- D022 niobium trialuminide (I4/mmm, No. 139): DFT-PBE formation energy -0.42 eV per atom
- spodumene (LiAlSi₂O₆): PBE+D3 formation energy -2.83 eV per atom; vs measured: formation enthalpy -730.1 kcal/mol, or -3.166 eV/atom (α spodumene, 298 K)
- hexagonal CaTa₄O₁₁ (P6₃22, No. 182): r2SCAN0 formation energy -3.26 eV per atom
- Pt2Si (I4/mmm): LAK formation energy -0.73 eV per atom; vs measured: formation enthalpy -190 kJ/mol, or -0.64 eV/atom (298.15 K, calorimetry)
- chalcopyrite cadmium silicon diphosphide: hybrid DFT (HSE06) formation energy -0.28 eV per atom; vs measured: formation enthalpy -108.8 kJ/mol
- tetragonal Fe₂Ge₃ (P-4c2, No. 116): rVV10 formation energy -0.04 eV per atom
- elpasolite cesium sodium iron chloride: PBE+D3 formation energy -1.66 eV per atom
- tetragonal calcium dicarbide (I4/mmm, No. 139): r2SCAN-L formation energy -0.16 eV per atom; vs measured: formation enthalpy -14.1 kcal/mol (tetragonal)
- 1T-VSe2 (P-3m1): revPBE formation energy -0.66 eV per atom
- monoclinic gallium bromide (P2₁/c, No. 14): PET-OMATPES (a learned potential that was trained on r2SCAN), at its own relaxed structure and not DFT's formation energy -0.94 eV per atom; vs measured: GaBr3 (phase not stated): formation enthalpy -92.4 kcal/mol (298 K)
- monoclinic NaLiHSiB₃O₈ (P2₁/c, No. 14): HSE06+D3 formation energy -2.48 eV per atom
- triclinic iron(II) pyroborate (P-1, No. 2): BLYP formation energy -1.84 eV per atom